{"formula": "VTiHf2O8", "sg": "#12", "xc": "DFT-PBEsol", "unit cell dimension a [angstrom]": 9.334, "lattice parameter b [angstrom]": 6.171, "c-axis length [angstrom]": 4.664, "density [g cm⁻³]": 7.217, "mean nearest-neighbour distance [angstrom]": 1.961, "lattice parameter β (conventional cell) [deg]": 90.64}
{"formula": "hexagonal boron nitride", "case": "+2% (0001) biaxial strain", "xc": "rev-vdW-DF2", "unit cell dimension a [angstrom]": 2.560, "c-axis length [angstrom]": 6.569, "density [g cm⁻³]": 2.210, "mean nearest-neighbour distance [angstrom]": 1.478, "shortest B nearest-neighbour distance [angstrom]": 1.478, "maximum distance from B to its first-shell neighbors [angstrom]": 1.478, "expt.": "unstrained BN (hexagonal (layered), P63/mmc): a = 2.504, c = 6.661 Å; unstrained BN (hexagonal, P63/mmc): density 2.27 g/cm³ (theoretical density)"}
{"formula": "MoSTe", "sg": "#8", "case": "[001] axis strained uniaxially by +1.5%", "xc": "PBE+D3(BJ)", "unit cell dimension a [angstrom]": 13.50, "lattice parameter b [angstrom]": 3.316, "c-axis length [angstrom]": 5.811, "density [g cm⁻³]": 6.665, "mean nearest-neighbour distance [angstrom]": 2.504, "shortest S nearest-neighbour distance [angstrom]": 2.398}
{"formula": "PbFe2BaO6", "sg": "#123", "case": "-1.6% (001) biaxial strain", "xc": "DFT-PBEsol", "unit cell dimension a [angstrom]": 3.804, "c-axis length [angstrom]": 7.814, "density [g cm⁻³]": 8.110, "mean nearest-neighbour distance [angstrom]": 2.070, "shortest Ba nearest-neighbour distance [angstrom]": 2.690, "maximum distance from Ba to its first-shell neighbors [angstrom]": 2.756}
{"formula": "GaIn3P4", "sg": "#47", "xc": "DFT-PBEsol", "unit cell dimension a [angstrom]": 3.787, "lattice parameter b [angstrom]": 3.805, "c-axis length [angstrom]": 11.07, "density [g cm⁻³]": 5.603, "mean nearest-neighbour distance [angstrom]": 2.702}
{"formula": "Ti2ZrPb3O9", "sg": "#25", "case": "+2% (001) biaxial strain", "xc": "DFT-PBEsol", "unit cell dimension a [angstrom]": 4.037, "lattice parameter b [angstrom]": 12.01, "c-axis length [angstrom]": 4.159, "density [g cm⁻³]": 7.848, "mean nearest-neighbour distance [angstrom]": 2.028, "shortest Ti nearest-neighbour distance [angstrom]": 1.759}
{"formula": "Sr3CrN3", "sg": "P63/m", "xc": "DFT-PBE", "unit cell dimension a [angstrom]": 7.822, "c-axis length [angstrom]": 5.243, "density [g cm⁻³]": 4.267, "mean nearest-neighbour distance [angstrom]": 2.133, "shortest Cr nearest-neighbour distance [angstrom]": 1.726, "maximum distance from Cr to its first-shell neighbors [angstrom]": 1.726, "expt.": "a = 7.724, c = 5.249 Å (single crystal, single-crystal X-ray diffraction)"}
{"formula": "MoTeO6", "sg": "#31", "case": "+2% (010) biaxial strain", "xc": "rev-vdW-DF2", "unit cell dimension a [angstrom]": 3.856, "lattice parameter b [angstrom]": 13.26, "c-axis length [angstrom]": 3.885, "density [g cm⁻³]": 5.345, "mean nearest-neighbour distance [angstrom]": 1.851, "shortest Te nearest-neighbour distance [angstrom]": 1.827}
{"formula": "PbCoNaO4", "sg": "#63", "xc": "PBE+U", "unit cell dimension a [angstrom]": 6.012, "lattice parameter b [angstrom]": 9.071, "c-axis length [angstrom]": 7.196}
{"formula": "W3Mo2CrN6", "sg": "C2/m", "xc": "DFT-PBE", "unit cell dimension a [angstrom]": 12.32, "lattice parameter b [angstrom]": 2.864, "c-axis length [angstrom]": 7.492, "density [g cm⁻³]": 12.20, "mean nearest-neighbour distance [angstrom]": 2.141, "lattice parameter β (conventional cell) [deg]": 115.1}
{"formula": "FeNaAs2O7", "sg": "#5", "xc": "PBE+U", "unit cell dimension a [angstrom]": 6.951, "lattice parameter b [angstrom]": 8.660, "c-axis length [angstrom]": 4.793, "lattice parameter β (conventional cell) [deg]": 101.6}
{"formula": "YZnIn", "sg": "Imma", "case": "+3% uniaxial strain along [010]", "xc": "DFT-PBE", "unit cell dimension a [angstrom]": 5.543, "lattice parameter b [angstrom]": 6.141, "c-axis length [angstrom]": 8.019, "density [g cm⁻³]": 6.548, "mean nearest-neighbour distance [angstrom]": 2.976, "shortest In nearest-neighbour distance [angstrom]": 2.880}